Calculated properties

Mg2SSe (space group Ima2)
functional: DFT (r2SCAN)
formation energy per atom: -1.55 eV per atom

Fe3Sn (space group Fm-3m)
functional: r2SCAN+rVV10
remark: doubtful: it includes the strain energy of another functional's geometry
formation energy per atom: 0.11 eV per atom

rhombohedral TaTiCN (space group R3m)
functional: revTPSS
remark: doubtful: it includes the strain energy of another functional's geometry
formation energy per atom: -1.20 eV per atom

hexagonal NbMnGe (space group P-62m)
functional: vdW-DF-cx
remark: doubtful: it includes the strain energy of another functional's geometry
formation energy per atom: -0.35 eV per atom

tetragonal InAl2Bi3 (space group I-4m2)
functional: PET-MAD-S 1.6+D3(BJ) (machine-learned potential)
formation energy per atom: 0.01 eV per atom

BC2O (space group Pmm2)
functional: revPBE
remark: doubtful: it relaxed to a cell whose proportions differ from the given one's by over 8%
formation energy per atom: -0.19 eV per atom

cubic perovskite YAlO3 (space group Pm-3m)
functional: DFT (PBEsol)
formation energy per atom: -3.31 eV per atom
lab value: YAlO3 (perovskite, Pnma): formation enthalpy -1813.4 kJ/mol (298 K)

Sr2HfSnO6 (space group P4/mmm)
functional: DFT (PBE)
remark: doubtful: it includes the strain energy of another functional's geometry
formation energy per atom: -2.73 eV per atom

Pb5OS4 (space group I4/mmm)
functional: DFT (PBEsol)
formation energy per atom: -0.57 eV per atom

Ba3ZrPb2O9 (space group P4/mmm)
functional: DFT (r2SCAN)
formation energy per atom: -2.47 eV per atom

L10 FePt
functional: WC
remark: doubtful: it includes the strain energy of another functional's geometry
formation energy per atom: -0.22 eV per atom
lab value: formation enthalpy -45.9 kJ/mol, or -0.238 eV per atom (give or take 0.02)

rock-salt SnSe (space group Fm-3m)
functional: DFT (r2SCAN)
formation energy per atom: -0.41 eV per atom
lab value: SnSe (Pnma): formation enthalpy -21.5 kcal/mol (298 K)

tetragonal TiNbB2 (space group P4/mmm)
functional: PET-MAD-S 1.6 (machine-learned potential)
formation energy per atom: -0.53 eV per atom

orthorhombic Ca2ScCoO5 (space group Ima2)
functional: PBE+U
formation energy per atom: -2.93 eV per atom

Mg2ZrTiO6 (space group Fm-3m)
functional: MACE-MPA-0 (machine-learned potential)
formation energy per atom: -2.60 eV per atom

hexagonal Ta2NbN3 (space group P-6)
functional: DFT (PBEsol)
formation energy per atom: -1.37 eV per atom